Relaxed structures from a DFT study of Ag on Ge's site in GeO2 (P42/mnm)

They can include metastable forms and reference structures, such as a clean host or a free molecule. Learned potentials proposed many of the starting structures, and made any amorphous part.

A periodic cell (1 Ag, 31 Ge and 64 O atoms, charge -3), relaxed in r2SCAN with forces of up to 0.17 eV/Å left:
96
Lattice="0 8.8233 -5.7402 8.8233 0 -5.7402 -8.8233 0 -5.7402" pbc="T T T"
O 0.956 7.865 -15.506
O -1.369 7.46 -14.333
O 0.842 3.552 -12.924
O -0.858 5.278 -12.907
Ge -2.205 6.62 -12.917
Ge 2.21 6.614 -12.916
O -3.549 7.965 -12.906
O 0.863 7.96 -12.88
O 5.271 7.98 -12.924
O -1.359 3.067 -11.482
Ge -0.006 4.391 -11.481
O 1.356 5.741 -11.482
O -3.066 5.758 -11.482
O 7.352 7.357 -11.482
O -5.762 7.468 -11.482
O -1.354 7.473 -11.482
O 3.082 7.469 -11.482
Ge -4.434 8.82 -11.482
O -3.556 3.555 -10.054
O -5.268 5.27 -10.055
O -0.859 5.278 -10.056
O -3.549 7.965 -10.057
O 0.863 7.96 -10.083
Ge -2.197 2.198 -10.021
Ge 2.222 2.225 -10.049
O 0.842 3.552 -10.039
O 5.269 3.554 -10.038
O 3.553 5.273 -10.038
Ge -6.626 6.626 -10.018
Ge -2.206 6.619 -10.046
Ge 2.209 6.614 -10.048
Ge 6.599 6.6 -10.048
O 5.27 7.98 -10.039
O -0.951 0.959 -9.776
Ge -0.001 0.002 -8.604
O -3.147 1.4 -8.579
O 1.367 1.367 -8.592
O 5.674 1.401 -8.645
O -5.75 3.076 -8.62
O 3.073 3.076 -8.604
O -1.402 3.151 -8.578
O 7.421 3.151 -8.646
Ge -4.413 4.413 -8.611
Ge -0.001 4.413 -8.611
Ge 4.411 4.413 -8.612
O -7.421 5.672 -8.577
O -3.075 5.749 -8.62
O 1.401 5.674 -8.646
O 5.749 5.749 -8.603
O -5.674 7.423 -8.578
O 3.148 7.424 -8.645
O -1.369 7.459 -8.631
O 0.954 7.867 -7.455
O -5.272 0.846 -7.185
O 3.548 0.86 -7.167
Ge -6.601 2.225 -7.175
Ge -2.212 2.212 -7.176
Ge 2.204 2.206 -7.177
Ge 6.626 2.199 -7.203
O 0.858 3.548 -7.167
O -3.555 3.553 -7.186
O 5.267 3.555 -7.17
O -5.27 5.272 -7.185
O -0.844 5.274 -7.185
O 3.555 5.27 -7.169
Ge -2.225 6.601 -7.175
Ge 2.197 6.627 -7.204
O -0.865 0.867 -7.14
Ge 0 0.001 -5.741
Ge 4.432 0.006 -5.742
O -3.083 1.357 -5.742
O 1.352 1.353 -5.742
O 5.76 1.357 -5.741
O -7.355 1.469 -5.742
O -5.709 3.118 -5.742
O -1.357 3.085 -5.742
O 3.066 3.068 -5.742
Ge -4.413 4.413 -5.741
Ge 0.004 4.434 -5.742
Ge 4.412 4.412 -5.742
O -3.116 5.707 -5.742
O 1.357 5.761 -5.741
Ag 0.007 8.816 -5.741
O -5.272 0.845 -4.299
O -0.865 0.867 -4.343
O 3.548 0.86 -4.316
Ge -2.212 2.213 -4.308
Ge 2.204 2.206 -4.307
O 0.857 3.548 -4.317
O -0.843 5.274 -4.299
Ge -4.412 0.001 -2.871
Ge -0.002 0.002 -2.879
Ge 4.411 0.001 -2.871
O 1.367 1.368 -2.891
Ge -0.001 4.413 -2.871
O -0.955 0.958 -1.711

A periodic cell (1 Ag, 31 Ge and 64 O atoms, charge -1, atomic moments summing to 1.9 μB), relaxed in r2SCAN with forces of up to 0.17 eV/Å left:
96
Lattice="0 8.8233 -5.7402 8.8233 0 -5.7402 -8.8233 0 -5.7402" pbc="T T T"
O 0.919 7.908 -15.616
Ge -4.403 8.822 -14.35
O -1.353 7.462 -14.337
Ge 0.008 8.822 -14.32
O 0.864 3.552 -12.922
O -0.851 5.268 -12.91
Ge -2.198 6.616 -12.913
Ge 2.22 6.611 -12.911
O -3.547 7.961 -12.909
O 0.871 7.957 -12.891
O 5.276 7.965 -12.922
O -1.338 3.053 -11.48
Ge -4.404 4.41 -11.48
Ge 0.008 4.398 -11.48
O 1.362 5.746 -11.48
O -3.057 5.755 -11.48
O -5.763 7.478 -11.48
O -1.343 7.473 -11.48
O 3.083 7.471 -11.48
Ge -4.416 8.822 -11.48
Ge 0.008 8.822 -11.481
Ge 4.433 8.822 -11.48
O -0.85 5.268 -10.051
O -3.548 7.961 -10.051
O 0.871 7.958 -10.07
Ge -2.199 2.206 -10.029
Ge 2.232 2.223 -10.038
O -3.547 3.552 -10.05
O 0.862 3.551 -10.039
O 5.276 3.553 -10.042
O -5.26 5.269 -10.049
O 3.564 5.269 -10.043
Ge -6.608 6.614 -10.03
Ge -2.198 6.615 -10.048
Ge 2.22 6.611 -10.049
Ge 6.608 6.598 -10.038
O 5.276 7.966 -10.039
O -0.902 0.914 -9.876
O -3.094 1.371 -8.591
O 1.371 1.357 -8.597
O 5.731 1.371 -8.63
O -5.743 3.072 -8.619
O -1.367 3.104 -8.591
O 3.08 3.073 -8.601
O 7.458 3.103 -8.629
Ge -8.815 4.41 -8.61
Ge -4.403 4.41 -8.61
Ge 0.008 4.41 -8.61
Ge 4.419 4.411 -8.611
O -7.441 5.718 -8.591
O -3.063 5.748 -8.619
O 1.383 5.717 -8.63
O 5.759 5.749 -8.601
O 3.111 7.449 -8.629
O -5.714 7.45 -8.591
O -1.354 7.463 -8.623
Ge -4.404 8.822 -8.61
Ge 0.008 8.822 -8.641
O 0.918 7.908 -7.344
O -5.26 0.855 -7.182
O -0.854 0.863 -7.151
O 3.565 0.86 -7.169
Ge -6.591 2.223 -7.182
Ge -2.202 2.21 -7.171
Ge 2.215 2.205 -7.172
Ge 6.624 2.206 -7.19
O -3.548 3.553 -7.178
O 0.867 3.553 -7.169
O 5.276 3.552 -7.171
O -5.259 5.269 -7.178
O -0.846 5.27 -7.181
O 3.564 5.269 -7.17
Ge -2.216 6.598 -7.182
Ge 2.215 6.615 -7.191
Ag -8.815 0 -5.74
O 1.359 1.347 -5.74
O 5.779 1.342 -5.74
O -7.376 1.434 -5.74
O -3.066 1.351 -5.741
O -5.722 3.094 -5.74
O -1.345 3.075 -5.741
O 3.074 3.066 -5.74
Ge -4.404 4.41 -5.74
Ge 0.009 4.423 -5.74
O -3.084 5.727 -5.74
O 1.354 5.768 -5.74
O -1.43 7.387 -5.74
O -5.259 0.856 -4.299
O -0.854 0.863 -4.33
O 3.564 0.859 -4.311
Ge -2.202 2.211 -4.31
Ge 2.215 2.205 -4.308
O 0.868 3.553 -4.311
O -0.847 5.269 -4.299
O 1.37 1.359 -2.883
O -0.902 0.914 -1.604

A periodic cell (1 Ag, 31 Ge and 64 O atoms, charge +1), relaxed in r2SCAN with forces of up to 0.17 eV/Å left:
96
Lattice="0 8.8233 -5.7402 8.8233 0 -5.7402 -8.8233 0 -5.7402" pbc="T T T"
O 0.89 7.944 -15.693
O -1.341 7.472 -14.34
Ge 0.009 8.821 -14.292
O 0.873 3.552 -12.921
O -0.852 5.263 -12.912
Ge -2.198 6.615 -12.907
Ge 2.218 6.613 -12.909
O -3.551 7.962 -12.913
O 0.872 7.957 -12.896
O 5.279 7.958 -12.92
O -1.328 3.045 -11.48
Ge -4.403 4.41 -11.48
Ge 0.013 4.408 -11.48
O -3.059 5.755 -11.48
O 1.361 5.751 -11.48
O -5.768 7.483 -11.48
O -1.34 7.475 -11.48
O 3.079 7.471 -11.48
Ge 0.008 8.822 -11.48
Ge 4.423 8.818 -11.48
Ge -2.198 6.615 -10.054
Ge 2.218 6.613 -10.051
O 0.872 7.957 -10.064
O -0.871 0.878 -9.953
Ge -2.226 2.233 -10.044
Ge 2.232 2.223 -10.014
O -3.55 3.556 -10.048
O 0.872 3.551 -10.04
O 5.275 3.555 -10.048
O -5.256 5.264 -10.047
O -0.852 5.263 -10.048
O 3.565 5.266 -10.047
Ge -6.58 6.587 -10.043
Ge 6.608 6.599 -10.014
O -3.551 7.962 -10.047
O 5.279 7.958 -10.04
Ge 0.008 8.822 -8.667
Ge -4.404 -0.001 -8.611
O -3.057 1.35 -8.608
O 1.359 1.348 -8.599
O -5.743 3.07 -8.626
O -1.344 3.065 -8.609
O 3.08 3.071 -8.595
Ge -8.816 4.411 -8.61
Ge -4.403 4.41 -8.608
Ge 0.008 4.411 -8.61
Ge 4.42 4.41 -8.612
O -3.063 5.749 -8.624
O 5.76 5.749 -8.595
O -7.465 5.757 -8.608
O 1.359 5.757 -8.612
O -5.75 7.471 -8.608
O -1.341 7.472 -8.62
O 3.074 7.471 -8.612
O 0.891 7.945 -7.268
O -5.263 0.862 -7.179
O -0.856 0.863 -7.157
O 3.568 0.86 -7.172
Ge -6.591 2.222 -7.207
Ge -2.201 2.208 -7.17
Ge 2.214 2.205 -7.166
Ge 6.597 2.232 -7.177
O -3.548 3.555 -7.172
O 0.868 3.557 -7.173
O 5.273 3.556 -7.172
O -5.259 5.266 -7.174
O -0.855 5.271 -7.179
O 3.567 5.264 -7.173
Ge -2.215 6.599 -7.206
Ge 2.243 6.587 -7.177
Ag -8.813 -0.001 -5.742
Ge -4.405 0.002 -5.74
O 1.355 1.345 -5.74
O 5.787 1.335 -5.74
O -7.433 1.387 -5.74
O -3.063 1.35 -5.74
O -5.758 3.055 -5.74
O -1.344 3.07 -5.74
O 3.074 3.067 -5.74
Ge -4.404 4.411 -5.74
Ge 0.005 4.412 -5.74
O -3.049 5.765 -5.74
O 1.346 5.776 -5.74
O -1.375 7.438 -5.739
O -5.263 0.862 -4.301
O -0.856 0.863 -4.324
O 3.568 0.86 -4.308
Ge -2.2 2.208 -4.311
Ge 2.214 2.205 -4.315
O 0.868 3.558 -4.307
O -0.856 5.27 -4.301
Ge -4.404 -0.001 -2.869
O 1.358 1.349 -2.881
O -3.058 1.351 -2.873
O -1.344 3.065 -2.872
O -0.872 0.879 -1.528

A periodic cell (1 Ag, 31 Ge and 64 O atoms, charge -2, atomic moments summing to 1 μB), relaxed in r2SCAN with forces of up to 0.29 eV/Å left:
96
Lattice="0 8.8233 -5.7402 8.8233 0 -5.7402 -8.8233 0 -5.7402" pbc="T T T"
O 0.967 7.865 -15.511
O -1.368 7.466 -14.338
Ge 0.018 8.811 -14.335
O 0.843 3.547 -12.925
O -0.854 5.279 -12.911
Ge -2.204 6.622 -12.918
Ge 2.217 6.612 -12.909
O -3.554 7.965 -12.912
O 0.871 7.958 -12.874
O 5.282 7.986 -12.924
O -1.351 3.063 -11.489
Ge -0.002 4.397 -11.484
O 1.357 5.746 -11.478
O -3.065 5.761 -11.484
O -5.763 7.475 -11.478
O -1.351 7.476 -11.484
O 3.083 7.473 -11.478
O -3.549 3.554 -10.054
O -5.263 5.268 -10.054
O -0.86 5.271 -10.056
Ge -2.204 6.621 -10.05
O -3.547 7.972 -10.057
O 0.86 7.968 -10.071
Ge -2.19 2.196 -10.038
Ge 2.225 2.225 -10.048
O 0.856 3.561 -10.041
O 5.264 3.564 -10.049
O 3.551 5.278 -10.041
Ge -6.614 6.62 -10.011
Ge 2.208 6.621 -10.047
Ge 6.604 6.603 -10.048
O 5.268 7.972 -10.041
O -0.909 0.914 -9.861
O 5.671 1.411 -8.656
O 7.416 3.16 -8.657
O -3.107 1.377 -8.595
O 1.363 1.374 -8.597
O -5.749 3.077 -8.621
O -1.373 3.112 -8.595
O 3.075 3.077 -8.607
Ge -4.406 4.411 -8.613
Ge 0.002 4.415 -8.614
Ge 4.409 4.42 -8.615
O -7.415 5.673 -8.572
O 1.375 5.72 -8.632
O -3.072 5.754 -8.621
O 5.752 5.754 -8.607
O -5.666 7.42 -8.571
O -1.36 7.457 -8.63
O 3.11 7.453 -8.633
O 0.911 7.919 -7.365
O -5.265 0.859 -7.187
O -0.857 0.863 -7.157
O 3.55 0.86 -7.171
Ge -6.601 2.227 -7.18
Ge -2.205 2.21 -7.181
Ge 2.208 2.211 -7.178
Ge 6.617 2.213 -7.216
O -3.548 3.553 -7.187
O 0.864 3.56 -7.172
O 5.265 3.563 -7.174
O -5.261 5.267 -7.178
O -0.853 5.27 -7.187
O 3.551 5.277 -7.173
Ge -2.223 6.605 -7.18
Ge 2.192 6.637 -7.189
O -3.079 1.359 -5.75
O -1.353 3.085 -5.75
Ge -4.429 0 -5.744
Ge 0.002 0.004 -5.744
Ge 4.432 0.008 -5.744
O 1.354 1.356 -5.744
O 5.768 1.356 -5.749
O -7.367 1.458 -5.744
O -5.717 3.109 -5.744
O 3.068 3.07 -5.744
Ge -4.411 4.415 -5.744
Ge 0.005 4.435 -5.744
Ge 4.413 4.416 -5.744
O -3.104 5.721 -5.744
O 1.353 5.77 -5.738
O -1.453 7.371 -5.744
O -0.868 0.874 -4.354
O -5.277 0.846 -4.303
O 3.558 0.866 -4.316
Ge -2.214 2.219 -4.319
Ge 2.208 2.21 -4.311
O 0.857 3.552 -4.317
O -0.84 5.283 -4.303
Ge -4.41 0.004 -2.874
Ge -0.015 0.02 -2.894
Ge 4.413 0.004 -2.873
O 1.372 1.365 -2.891
Ge 0.001 4.415 -2.874
O -0.962 0.97 -1.719
Ag 0 0.005 -0.004

A periodic cell (1 Ag, 31 Ge and 64 O atoms, atomic moments summing to 1 μB), relaxed in r2SCAN with forces of up to 0.13 eV/Å left:
96
Lattice="0 8.8233 -5.7402 8.8233 0 -5.7402 -8.8233 0 -5.7402" pbc="T T T"
O 0.884 7.945 -15.697
Ge -4.404 8.822 -14.35
O -1.347 7.466 -14.345
O 0.877 3.566 -12.923
O -0.853 5.265 -12.912
Ge -2.196 6.617 -12.911
Ge 2.216 6.614 -12.916
O -3.548 7.961 -12.911
O 0.868 7.961 -12.903
O 5.264 7.953 -12.923
O -1.33 3.049 -11.478
Ge -4.404 4.41 -11.48
Ge 0.013 4.407 -11.48
O -3.057 5.756 -11.48
O 1.359 5.754 -11.484
O -5.766 7.484 -11.483
O -1.339 7.476 -11.48
O 3.075 7.472 -11.484
Ag -8.814 8.822 -11.481
Ge 0.008 8.822 -11.481
Ge 4.424 8.817 -11.48
O -5.26 5.268 -10.05
Ge 2.221 6.609 -10.051
O 0.874 7.956 -10.067
Ge -2.213 2.22 -10.034
Ge 2.24 2.232 -10.032
O 5.281 3.549 -10.036
O -3.548 3.554 -10.05
O 0.872 3.561 -10.039
O -0.852 5.267 -10.049
O 3.564 5.268 -10.04
Ge -6.594 6.601 -10.047
Ge -2.196 6.617 -10.05
Ge 6.599 6.59 -10.033
O -3.55 7.959 -10.048
O 5.269 7.957 -10.039
O -0.887 0.897 -9.928
Ge 0.018 8.813 -8.653
Ge -0.001 0.008 -8.568
O -3.071 1.357 -8.6
O 1.365 1.353 -8.604
O -5.742 3.072 -8.624
O -1.352 3.079 -8.6
O 3.081 3.073 -8.596
Ge -8.815 4.411 -8.61
Ge -4.404 4.411 -8.611
Ge 0.008 4.41 -8.61
Ge 4.42 4.41 -8.61
O -3.064 5.748 -8.624
O 1.368 5.741 -8.62
O 5.758 5.749 -8.596
O -7.467 5.758 -8.612
O -5.751 7.475 -8.612
O -1.349 7.468 -8.616
O 3.088 7.464 -8.62
Ge -4.404 8.822 -8.61
O 0.904 7.924 -7.293
O -5.252 0.863 -7.181
O -0.858 0.865 -7.154
O 3.567 0.862 -7.172
Ge -6.581 2.231 -7.188
Ge -2.205 2.212 -7.169
Ge 2.213 2.204 -7.17
Ge 6.611 2.22 -7.173
O -3.547 3.553 -7.18
O 0.868 3.554 -7.171
O 5.277 3.553 -7.17
O -5.264 5.272 -7.185
O -0.855 5.261 -7.181
O 3.565 5.266 -7.17
Ge -2.224 6.589 -7.188
Ge 2.23 6.6 -7.186
Ge -4.407 0.003 -5.74
O -3.059 1.349 -5.736
O 1.355 1.345 -5.74
O 5.783 1.336 -5.738
O -7.373 1.44 -5.74
O -5.722 3.093 -5.74
O -1.342 3.067 -5.737
O 3.074 3.065 -5.74
Ge -4.404 4.41 -5.74
Ge 0.004 4.414 -5.74
O -3.085 5.727 -5.74
O 1.347 5.772 -5.742
O -1.433 7.382 -5.74
O -5.248 0.868 -4.298
O -0.852 0.86 -4.317
O 3.565 0.86 -4.309
Ge -2.2 2.207 -4.304
Ge 2.213 2.204 -4.31
O 0.87 3.556 -4.308
O -0.86 5.256 -4.298
O -3.055 1.347 -2.868
O 1.363 1.355 -2.876
O -1.34 3.063 -2.868
O -0.866 0.876 -1.524

The host's own cell (GeO2), relaxed in HSE06 with the lattice held:
{"group": "P4_2/mnm", "cell": {"a": 4.412, "c": 2.87}, "sites": [["Ge", "2a", 0, 0, 0], ["O", "4f", 0.1935, 0.8065, 0.5]]}

A periodic cell (1 Ag, 31 Ge and 64 O atoms, charge +1), relaxed in HSE06 with forces of up to 0.22 eV/Å left:
96
Lattice="0 8.8233 -5.7402 8.8233 0 -5.7402 -8.8233 0 -5.7402" pbc="T T T"
O 0.878 7.953 -15.708
O -1.347 7.466 -14.34
Ge -4.403 8.822 -14.35
Ge 0.008 8.822 -14.297
O 0.868 3.554 -12.92
O -0.846 5.259 -12.913
Ge -2.198 6.616 -12.903
Ge 2.217 6.613 -12.913
O -3.555 7.967 -12.913
O 0.865 7.966 -12.901
O 5.277 7.963 -12.92
O -1.334 3.04 -11.48
Ge -4.404 4.411 -11.481
Ge 0.014 4.41 -11.48
O -3.056 5.758 -11.48
O 1.366 5.759 -11.48
O -5.773 7.48 -11.48
O -1.342 7.472 -11.48
O 3.071 7.464 -11.48
Ge 4.421 8.816 -11.48
Ge -2.198 6.616 -10.057
O 0.865 7.965 -10.06
O -0.861 0.867 -9.968
Ge -2.229 2.236 -10.043
Ge 2.231 2.222 -10.018
O -3.555 3.561 -10.048
O 0.866 3.553 -10.041
O 5.271 3.559 -10.048
O -5.252 5.259 -10.047
O -0.846 5.259 -10.048
O 3.569 5.262 -10.048
Ge -6.577 6.585 -10.044
Ge 2.217 6.613 -10.046
Ge 6.608 6.599 -10.017
O -3.555 7.967 -10.048
O 5.277 7.963 -10.041
Ge 0.008 8.822 -8.665
O -3.052 1.354 -8.611
O 1.365 1.354 -8.6
O -5.748 3.065 -8.623
O -1.348 3.06 -8.61
O 3.074 3.065 -8.598
Ge -8.815 4.411 -8.61
Ge -4.403 4.41 -8.606
Ge 0.008 4.41 -8.61
Ge 4.421 4.41 -8.615
O -7.46 5.762 -8.611
O -3.057 5.756 -8.623
O 1.363 5.762 -8.609
O 5.766 5.756 -8.597
O -5.755 7.467 -8.61
O -1.347 7.466 -8.62
O 3.068 7.468 -8.61
Ge -4.404 8.822 -8.611
O 0.877 7.956 -7.251
O -5.261 0.857 -7.179
O -0.848 0.856 -7.161
O 3.572 0.853 -7.173
Ge -6.591 2.222 -7.203
Ge -2.201 2.207 -7.173
Ge 2.215 2.205 -7.165
Ge 6.595 2.235 -7.177
O -3.552 3.559 -7.173
O 0.863 3.562 -7.172
O 5.269 3.561 -7.173
O -5.255 5.262 -7.172
O -0.85 5.268 -7.18
O 3.571 5.259 -7.174
Ge -2.215 6.598 -7.203
Ge 2.245 6.585 -7.176
Ag -8.817 0 -5.736
Ge -4.403 0.004 -5.74
Ge 0.008 -0.001 -5.74
O 5.79 1.341 -5.74
O -7.44 1.376 -5.741
O -3.054 1.356 -5.74
O 1.36 1.35 -5.74
O -5.764 3.051 -5.74
O -1.35 3.061 -5.74
O 3.071 3.063 -5.74
Ge -4.403 4.41 -5.74
Ge 0.002 4.411 -5.74
O -3.043 5.771 -5.74
O 1.35 5.78 -5.74
O -1.368 7.446 -5.741
O -5.261 0.857 -4.301
O -0.848 0.856 -4.32
O 3.572 0.853 -4.308
Ge -2.201 2.207 -4.307
Ge 2.215 2.205 -4.316
O 0.863 3.562 -4.308
O -0.851 5.268 -4.301
O -3.052 1.353 -2.869
O 1.364 1.355 -2.88
O -1.346 3.059 -2.87
O -0.86 0.867 -1.512

A periodic cell (1 Ag, 31 Ge and 64 O atoms, net moment 1 μB), relaxed in HSE06 with forces of up to 0.15 eV/Å left:
96
Lattice="0 8.8233 -5.7402 8.8233 0 -5.7402 -8.8233 0 -5.7402" pbc="T T T"
O 0.873 7.956 -15.711
Ge -4.403 8.822 -14.35
O -1.354 7.46 -14.346
O 0.872 3.569 -12.923
O -0.849 5.26 -12.912
Ge -2.197 6.618 -12.91
Ge 2.216 6.614 -12.919
O -3.553 7.966 -12.911
O 0.86 7.97 -12.907
O 5.26 7.958 -12.923
O -1.334 3.043 -11.479
Ge -4.403 4.41 -11.481
Ge 0.014 4.408 -11.481
O -3.053 5.76 -11.48
O 1.365 5.762 -11.483
O -5.771 7.481 -11.482
O -1.343 7.471 -11.48
O 3.068 7.467 -11.484
Ag -8.815 8.822 -11.48
Ge 0.008 8.822 -11.48
Ge 4.422 8.816 -11.481
O -5.256 5.263 -10.05
Ge -2.196 6.617 -10.05
O 0.867 7.963 -10.063
Ge -2.212 2.219 -10.035
Ge 2.241 2.233 -10.039
O -3.552 3.558 -10.05
O 0.867 3.565 -10.039
O 5.277 3.553 -10.035
O -0.848 5.262 -10.05
O 3.567 5.264 -10.039
Ge -6.594 6.602 -10.047
Ge 2.221 6.609 -10.048
Ge 6.597 6.589 -10.038
O -3.554 7.964 -10.048
O 5.265 7.963 -10.039
O -0.878 0.887 -9.94
Ge -0.001 0.008 -8.574
O -3.065 1.36 -8.603
O 1.372 1.36 -8.606
O -5.747 3.067 -8.62
O -1.354 3.073 -8.603
O 3.075 3.068 -8.601
Ge -8.815 4.411 -8.61
Ge -4.404 4.411 -8.608
Ge 0.008 4.41 -8.61
Ge 4.421 4.41 -8.612
O 1.37 5.748 -8.617
O -7.464 5.763 -8.614
O -3.059 5.753 -8.621
O 5.764 5.754 -8.6
O -5.757 7.471 -8.614
O -1.355 7.46 -8.615
O 3.082 7.461 -8.618
Ge -4.403 8.822 -8.61
Ge 0.018 8.813 -8.647
O 0.894 7.934 -7.28
O -5.248 0.858 -7.181
O -0.85 0.858 -7.157
O 3.571 0.857 -7.172
Ge -6.581 2.232 -7.182
Ge -2.205 2.211 -7.172
Ge 2.213 2.204 -7.171
Ge 6.611 2.219 -7.174
O -3.55 3.556 -7.181
O 0.864 3.559 -7.171
O 5.273 3.557 -7.17
O -5.261 5.268 -7.186
O -0.85 5.256 -7.181
O 3.568 5.263 -7.171
Ge -2.225 6.588 -7.182
Ge 2.228 6.602 -7.186
Ge -4.405 0.005 -5.739
O 5.788 1.34 -5.739
O -7.371 1.442 -5.74
O -3.051 1.355 -5.736
O 1.36 1.35 -5.74
O -5.719 3.096 -5.74
O -1.348 3.058 -5.737
O 3.069 3.061 -5.74
Ge -4.403 4.411 -5.74
Ge 0.002 4.412 -5.74
O -3.087 5.726 -5.74
O 1.35 5.777 -5.742
O -1.436 7.378 -5.74
O -5.244 0.863 -4.297
O -0.843 0.852 -4.314
O 3.569 0.856 -4.31
Ge -2.199 2.206 -4.3
Ge 2.213 2.203 -4.309
O 0.866 3.561 -4.308
O -0.855 5.252 -4.297
O -3.051 1.349 -2.866
O 1.371 1.361 -2.874
O -1.342 3.058 -2.866
O -0.856 0.865 -1.51

A periodic cell (1 Ag, 31 Ge and 64 O atoms, charge -1, net moment 2 μB), relaxed in HSE06 with forces of up to 0.18 eV/Å left:
96
Lattice="0 8.8233 -5.7402 8.8233 0 -5.7402 -8.8233 0 -5.7402" pbc="T T T"
O 0.912 7.915 -15.618
Ge -4.403 8.822 -14.35
O -1.361 7.454 -14.338
Ge 0.009 8.822 -14.323
O 0.859 3.558 -12.921
O -0.848 5.262 -12.91
Ge -2.198 6.616 -12.912
Ge 2.219 6.611 -12.913
O -3.554 7.965 -12.91
O 0.864 7.965 -12.891
O 5.271 7.97 -12.921
O -1.339 3.045 -11.481
Ge -4.403 4.41 -11.481
Ge 0.008 4.399 -11.48
O -3.054 5.759 -11.48
O 1.367 5.753 -11.48
O -5.771 7.477 -11.48
O -1.347 7.468 -11.48
O 3.076 7.465 -11.48
Ag -8.815 8.822 -11.48
Ge -4.415 8.822 -11.48
Ge 0.008 8.822 -11.48
Ge 4.432 8.822 -11.48
O -3.549 3.555 -10.05
O -5.258 5.266 -10.05
O -0.848 5.262 -10.051
O -3.554 7.964 -10.051
O 0.864 7.965 -10.069
Ge -2.193 2.2 -10.028
Ge 2.233 2.224 -10.045
O 0.859 3.557 -10.039
O 5.272 3.557 -10.041
O 3.568 5.264 -10.041
Ge -6.613 6.621 -10.027
Ge -2.198 6.616 -10.049
Ge 2.219 6.612 -10.047
Ge 6.606 6.597 -10.045
O 5.272 7.97 -10.039
O -0.895 0.906 -9.877
O -3.088 1.373 -8.591
O 1.378 1.366 -8.598
O 5.735 1.372 -8.629
O -5.748 3.068 -8.616
O -1.368 3.097 -8.59
O 3.075 3.068 -8.605
O 7.457 3.097 -8.63
Ge -8.815 4.41 -8.61
Ge -4.403 4.411 -8.61
Ge 0.008 4.41 -8.61
Ge 4.42 4.41 -8.61
O -7.44 5.724 -8.591
O 1.384 5.724 -8.629
O -3.059 5.753 -8.616
O 5.764 5.754 -8.604
O -5.719 7.448 -8.591
O 3.105 7.448 -8.63
O -1.361 7.455 -8.622
Ge -4.403 8.822 -8.61
Ge 0.008 8.822 -8.638
O 0.912 7.915 -7.344
O -5.255 0.851 -7.181
O -0.847 0.856 -7.151
O 3.57 0.856 -7.17
Ge -6.59 2.224 -7.176
Ge -2.203 2.209 -7.172
Ge 2.215 2.205 -7.172
Ge 6.63 2.2 -7.194
O -3.551 3.557 -7.179
O 0.864 3.559 -7.17
O 5.274 3.554 -7.17
O -5.255 5.264 -7.179
O -0.842 5.264 -7.181
O 3.565 5.266 -7.171
Ge -2.217 6.597 -7.176
Ge 2.21 6.62 -7.193
O 5.787 1.344 -5.74
O -7.374 1.437 -5.74
O -3.059 1.356 -5.739
O 1.364 1.354 -5.74
O -5.719 3.097 -5.74
O -1.35 3.068 -5.74
O 3.07 3.062 -5.74
Ge -4.403 4.411 -5.74
Ge 0.009 4.422 -5.74
O -3.087 5.725 -5.74
O 1.355 5.776 -5.74
O -1.433 7.384 -5.74
O -5.255 0.851 -4.299
O -0.847 0.856 -4.33
O 3.57 0.857 -4.311
Ge -2.203 2.209 -4.306
Ge 2.214 2.205 -4.308
O 0.865 3.559 -4.311
O -0.842 5.264 -4.299
O 1.378 1.367 -2.882
O -0.895 0.905 -1.603

A periodic cell (1 Ag, 31 Ge and 64 O atoms, charge -2, net moment 1 μB), relaxed in HSE06:
96
Lattice="0 8.8233 -5.7402 8.8233 0 -5.7402 -8.8233 0 -5.7402" pbc="T T T"
O 0.962 7.869 -15.502
O -1.375 7.455 -14.338
Ge 0.019 8.809 -14.334
O 0.841 3.554 -12.923
O -0.854 5.27 -12.911
Ge -2.205 6.621 -12.919
Ge 2.218 6.611 -12.908
O -3.561 7.968 -12.912
O 0.865 7.964 -12.87
O 5.274 7.988 -12.923
O -1.345 3.049 -11.489
Ge -0.004 4.397 -11.484
O -3.061 5.765 -11.484
O 1.36 5.752 -11.477
O -5.777 7.48 -11.479
O -1.358 7.468 -11.484
O 3.077 7.468 -11.477
Ge -4.429 8.822 -11.484
Ge 2.229 2.228 -10.05
O -3.551 3.556 -10.056
O -5.262 5.267 -10.053
O -0.858 5.264 -10.056
Ge 6.6 6.599 -10.05
O -3.556 7.972 -10.057
O 0.853 7.975 -10.072
Ge -2.18 2.185 -10.037
O 0.852 3.566 -10.042
O 5.26 3.568 -10.048
O 3.555 5.274 -10.039
Ge -6.624 6.629 -10.008
Ge -2.205 6.621 -10.049
Ge 2.208 6.62 -10.048
O 5.263 7.977 -10.042
O -0.899 0.905 -9.859
O 5.68 1.409 -8.659
O 7.419 3.149 -8.659
O -3.098 1.378 -8.595
O 1.373 1.381 -8.598
O -5.751 3.075 -8.619
O -1.373 3.104 -8.595
O 3.072 3.075 -8.609
Ge -4.405 4.411 -8.614
Ge 0.002 4.416 -8.614
Ge 4.408 4.42 -8.614
O -7.417 5.683 -8.569
O 1.376 5.728 -8.633
O -3.069 5.756 -8.619
O 5.754 5.756 -8.609
O -5.677 7.422 -8.569
O -1.37 7.451 -8.63
O 3.101 7.453 -8.633
O 0.903 7.926 -7.369
O -5.26 0.854 -7.186
O -0.85 0.856 -7.156
O 3.559 0.86 -7.171
Ge -6.597 2.231 -7.178
Ge -2.205 2.211 -7.18
Ge 2.208 2.21 -7.179
Ge 6.627 2.202 -7.22
O -3.552 3.557 -7.189
O 0.861 3.567 -7.172
O 5.265 3.564 -7.174
O -5.257 5.263 -7.18
O -0.848 5.266 -7.186
O 3.554 5.275 -7.172
Ge -2.226 6.603 -7.178
Ge 2.183 6.646 -7.191
O -3.074 1.363 -5.751
O -1.357 3.079 -5.751
Ge 0.002 0.004 -5.744
Ge 4.432 0.009 -5.744
O 1.361 1.363 -5.744
O 5.78 1.351 -5.749
O -7.357 1.468 -5.744
O -5.713 3.113 -5.744
O 3.064 3.067 -5.744
Ge -4.41 4.415 -5.744
Ge 0.007 4.435 -5.744
Ge 4.413 4.416 -5.744
O -3.108 5.718 -5.744
O 1.348 5.782 -5.738
O -1.463 7.362 -5.744
O -0.861 0.867 -4.358
O -5.271 0.843 -4.305
O 3.565 0.864 -4.316
Ge -2.214 2.22 -4.32
Ge 2.208 2.211 -4.309
O 0.857 3.562 -4.317
O -0.838 5.277 -4.304
Ge -4.41 0.004 -2.874
Ge -0.016 0.022 -2.894
Ge 4.413 0.004 -2.874
O 1.379 1.375 -2.89
Ge 0.001 4.416 -2.874
O -0.957 0.964 -1.726
Ag 0.001 0.004 -0.004
